Calculated properties

formula & symmetry & case & method & remark & result & measured \\
\hline
Pb$_{3}$GeO$_{4}$ & Cm & - & HSE06@PBE & - & computed smallest direct gap 2.404 eV & - \\
Nb$_{6}$CP$_{5}$ & P2/m & - & PET-OMat-S (machine-learned potential) & - & volume 16 Å³/atom & - \\
cubic InP & F$\bar{4}$3m & -1.5% biaxial strain in the (001) plane & DFT-LDA & - & computed smallest direct gap 0.247 eV & unstrained InP (F-43m): band gap 1.34 eV (298 K) \\
SnSi$_{2}$O$_{6}$ & C2 & on the lattice of Si2GeO6 & GGA-PBEsol & - & computed band gap 3.3 eV & - \\
Zr$_{2}$CSn MAX phase & P6$_{3}$/mmc & +1.5% biaxial strain in the (0001) plane & GGA-PBEsol & - & volume 18 Å³/atom & - \\
V$_{6}$PtSi & Pm$\bar{3}$ & - & GGA-PBE & - & volume 13 Å³/atom & - \\
CoFeB & Ima2 & - & GGA-PBE & - & net magnetic moment 1.0 μB/atom & - \\
GaAlAsSb & R3m & - & PBE+D4 & - & lowest optical phonon at the zone centre (negative if imaginary) 58.24 cm⁻¹ & - \\
ZrTaPdZn & P4mm & - & GGA-PBEsol & - & volume 17 Å³/atom & - \\
Mn$_{5}$SiP$_{3}$ & C2/c & - & GGA-PBE & - & lattice constant a 12.44 Å; lattice constant b 5.482 Å; lattice constant c 7.108 Å; β of the conventional cell 108.6 ° & - \\
ordered Hf$_{0.5}$Zr$_{0.5}$O$_{2}$ & P2$_{1}$/m & - & GGA-PBE & - & lattice constant a 5.254 Å; lattice constant b 3.607 Å; lattice constant c 7.209 Å; density 8.113 g/cm³; mean distance to the nearest neighbour 2.069 Å; β of the conventional cell 90.01 ° & - \\
LiCuO & Cmcm & - & DFT-LDA & - & formation energy -1.2 eV/atom & LiCuO (I4/mmm): formation enthalpy -391.1 kJ/mol (powder, 298 K, HCl solution calorimetry at room temperature) \\
TaCo4Al & P-3m1 & spins alternating (11-20) planes & GGA-PBE & - & density 10.06 g/cm³; mean distance to the nearest neighbour 2.438 Å & - \\
monoclinic SrC$_{2}$ & - & -3% uniaxial strain along [001], other dimensions held & DFT-LDA & - & hole mass (harmonic mean over directions) 2.940 m_e & - \\
HfSi$_{5}$N$_{8}$ & R$\bar{3}$m & - & r2SCAN meta-GGA & - & computed smallest direct gap 2.446 eV & - \\
Co2NiCu & P-6m2 & - & GGA-PBE & - & lattice constant a 2.497 Å; lattice constant c 8.274 Å; density 8.926 g/cm³; mean distance to the nearest neighbour 2.477 Å & - \\
SrTiO$_{3}$ & R3m & - & HSE06 hybrid DFT & - & computed smallest direct gap 4.037 eV & SrTiO3 (Pm-3m): smallest direct gap 3.85 eV (spectroscopic ellipsometry at room temperature) \\
V$_{2}$TaNbO$_{8}$ & C222 & -1.5% biaxial strain in the (001) plane & SevenNet-0 (machine-learned potential) & - & volume 13 Å³/atom & - \\
SnSi$_{5}$Ge$_{6}$ & C2 & +2% uniaxial strain along [010] & GGA-PBE & - & volume 24 Å³/atom & - \\
Ta$_{2}$Ru$_{3}$Co$_{3}$ & Pmmm & +4.5% shear strain between [010] and [100] & GGA-PBE & - & mean distance to the nearest neighbour 2.612 Å; shortest distance from Co to its first shell of neighbours 2.612 Å; longest distance from Co to its first shell of neighbours 2.732 Å & - \\
ordered MgS$_{0.5}$Te$_{0.5}$ & P3m1 & -1% biaxial strain in the (11-20) plane & MACE-MPA-0+D3(BJ) (machine-learned potential) & without LO-TO splitting & highest zone-center phonon frequency 342 cm-1 & - \\
MgCdCu$_{2}$O$_{4}$ & Pm & +1.2% shear strain between [010] and [100] & GGA-PBEsol & - & density of states within about 0.2 eV of the Fermi level 0.659 states/eV per atom; spin polarisation near the Fermi level -3.98 %; largest spin moment on one atom 0.437 μB; shear stress 0.270 GPa & - \\
ordered In$_{0.5}$Ga$_{0.5}$P & P3m1 & +1.6% biaxial strain in the (0001) plane & PBE+D3 & without LO-TO splitting & highest zone-center phonon frequency 344 cm-1 & unstrained In0.5Ga0.5P (alloy, F-43m): highest zone-centre phonon 372 cm⁻¹ (infrared transmission) \\
Hf$_{3}$Co$_{4}$Ni$_{2}$Si$_{6}$ & F222 & - & GGA-PBEsol & - & formation energy -0.8 eV/atom & - \\
BaSrCoNiO$_{5}$ & Pmmm & at 4 GPa & PBE+U & - & volume 13 Å³/atom & - \\
ordered In$_{0.5}$Al$_{0.5}$P & R3m & -1.2% uniaxial strain along [11-20] & DFT-LDA & - & hole mass (harmonic mean over directions) 0.256 m_e; energy relative to the unstrained cell 1.088 meV/atom; uniaxial stress, positive in tension -1.304 GPa & - \\
TaWSi$_{4}$ & C2/m & - & TPSS & - & density of states within about 0.2 eV of the Fermi level 0.240 states/eV per atom & - \\
TaP & P-6m2 & at 10 GPa & GGA-PBE & - & volume 15 Å³/atom & - \\
ZrSnSe$_{4}$ & - & nanosheet & GGA-PBE & - & lowest optical phonon at the zone centre (negative if imaginary) 15.93 cm⁻¹ & - \\
ScInGa$_{2}$Se$_{6}$ & P$\bar{3}$m1 & - & GGA-PBEsol & - & volume 25 Å³/atom & - \\
KI & Fm$\bar{3}$m & at 3 GPa & GW (G0W0 from LDA) & - & computed smallest direct gap 6.312 eV & KI (Fm-3m) at ambient pressure: band gap 6.3 eV (direct) \\
MgZn2O3 & P-3m1 & +1.5% biaxial strain in the (0001) plane & HSE06@PBE & - & computed smallest direct gap 3.652 eV & MgZn2O3 (alloy, P63mc): band gap 3.99 eV (film, optical transmission) \\